Q: What does DFT-HSE06 give for tetragonal CsTiF4 (P4/mmm)?
A: The calculated band gap is 3.4 eV.

Q: What does DFT-r2SCAN give for cubic Na4Al3Ti3O12Cl (P-43n)?
A: The calculated band gap is 5.3 eV.

Task: estimate the r²SCAN+rVV10 result for tetragonal Cs2PtBr5 (P4/mmm).
Answer: calculated band gap 0.0 eV

Q: What does DFT-HSE06 give for LiOH (P4/nmm)?
A: The calculated band gap is 6.0 eV.

Task: estimate the r²SCANh result for rhombohedral LaMoN3 (R3c).
Answer: calculated band gap 2.0 eV

Q: What does DFT-PBE give for full-Heusler LiPd2Ge?
A: The calculated band gap is 0.0 eV.
As measured, it has a band gap of 0 eV (a metal, no gap).

Q: What does r²SCAN+U give for triclinic Hg2Ni3F15 (P1)?
A: The calculated band gap is 0.4 eV.

Task: estimate the r²SCAN+rVV10 result for orthorhombic Ca5Ac4C2 (Immm).
Answer: calculated band gap 0.0 eV

Q: What does r²SCAN+rVV10 give for TaWS4 (Pmma)?
A: The calculated band gap is 0.0 eV.

Q: What does DFT-HSE06 give for NiCoO2 (R-3m)?
A: The calculated band gap is 3.6 eV.

Task: estimate the r²SCAN+rVV10 result for Cs2PbAs2 (Ibam).
Answer: calculated band gap 0.8 eV

Q: What does DFT-HSE06 give for monoclinic Ca3(CN2)Te2 (C2/m)?
A: The calculated band gap is 2.2 eV.